When unstrained In (I4/mmm) is measured, the plasma energy is 10.9 eV (unrestricted Drude plus two-Lorentz fit). At the r2SCAN level, body-centered tetragonal In (uniaxial ε_[001] = +2%, ε⊥ = 0) shows an electronic density of states near the Fermi level (within about 0.2 eV) of 0.408 states/eV per atom, a Fermi velocity averaged over the Fermi surface of 16.15 10⁵ m/s, a directionally averaged bare plasma frequency of 10.50 eV, a ħω_p,ab of 10.36 eV, an ωp ∥ c of 10.76 eV and an orientationally averaged ρλ figure of merit of 7.539 10⁻¹⁶ Ω m².
According to rVV10, InAlSe₂Te (Cm) ((001) biaxial strain, ε = -1.6%) (remark: without LO-TO splitting) has a top zone-centre optical mode of 304 1/cm.
At the HSE06 level, Al2Ga2PAs3 (Pmm2) shows a calculated Eg (direct) of 2.042 eV.
At the r2SCAN level, ZnSc2GeN4 (Pm) shows an electron effective mass m* of 0.23 m_e.
According to r2SCAN, CV₂ (P3̄m1) (+1.2% [112̄0] uniaxial strain) (remark: without LO-TO splitting) has a top zone-centre optical mode of 720 1/cm.
Experiment gives ZrNCl (R-3m) a smallest direct gap of 3.4 eV (at an unstated temperature, by optical absorption). At the r2SCAN+rVV10 level, alpha-ZrNCl shows a calculated Eg (direct) of 2.232 eV.
At the r2SCAN level, BaLaO (P4/nmm) shows a lattice parameter a of 4.208 Å, a c lattice constant of 13.67 Å, a volumetric mass density of 4.009 g/cc and a mean nearest-neighbour distance of 2.995 Å.
According to r2SCAN+D3(BJ)+SOC, Sc₂Cd₂C (R3̄m) has an electronic density of states near the Fermi level (within about 0.2 eV) of 0.533 states/eV per atom.
According to PET-MAD-S 1.6 (machine-learned potential), ordered ZnSe₀.₂₅Te₀.₇₅ (P4̄m2) has an enthalpy of formation of -0.65 eV per atom.
At the r2SCAN+SOC level, Ti₃Zn₂Ga (P4/mmm) ((001) biaxial strain, ε = -0.75%) shows a volume per atom of 15.2 Å³ per atom.
At the PBEsol level, Fe6Co4NiPt (C2/m) shows a net magnetic moment μ of 2.02 μB/atom.
At the LDA level, ScSeH (P-6m2) shows a bulk modulus B of 110 GPa.
According to LDA, LiSe₈ (C2/m) (remark: without LO-TO splitting) has a top zone-centre optical mode of 389 1/cm.
At the r2SCAN level, InHgF₃ (Pm3̄m) shows an electron effective mass m* of 0.70 m_e.
At the optB88-vdW level, Y₂SiSe (R3̄m) shows a volume per atom of 24.7 Å³ per atom.
At the r2SCAN level, KTaF6 (R-3) shows a bulk modulus B of 16 GPa.
According to HSE06, CdIn2Se4 (I4/m) (remark: without LO-TO splitting) has a top zone-centre optical mode of 235 1/cm.
At the rev-vdW-DF2 level, Ta₂Ru₃Al (P4/mmm) shows an electronic density of states near the Fermi level (within about 0.2 eV) of 0.824 states/eV per atom.
According to LDA, AlNiPt₂ (P4/mmm) has a net magnetic moment μ of 0.00 μB/atom.
At the HSE06 level, AgCuF₆ (R3̄) ((112̄0) biaxial strain, ε = -1.2%) shows a c lattice constant of 13.40 Å, a volumetric mass density of 4.685 g/cc, a mean nearest-neighbour distance of 1.894 Å, a minimum first-shell distance around F of 1.869 Å, a maximum first-shell F–neighbour separation r_max of 2.049 Å and a lattice strain Δd/d0 of the (112̄0) planes of 0.447 %.
According to HISS, PbSi5C6 (Pmm2) has a calculated energy gap of 1.93 eV.
According to BEEF-vdW, SiC (P3m1) ((112̄0) biaxial strain, ε = +1.5%) has an E_strain of 7.686 meV per atom and a mean in-plane stress (negative in compression) of 7.765 GPa.
At the vdW-DF-cx level, LaRuIrP₂ (I4̄m2) shows a volume per atom of 17.5 Å³ per atom.
According to r2SCAN, LaNiRuGe2 (I-4m2) has a lowest zone-center optical phonon frequency (negative if imaginary) of 119.8 1/cm, a ρab (phonon-limited, 300 K) of 31.99 μΩ cm, a phonon-limited resistivity along the c axis at 300 K of 13.93 μΩ cm, an electron-phonon coupling constant λ of 0.289 and an electronic mean free path ℓ at 300 K of 7.611 nm.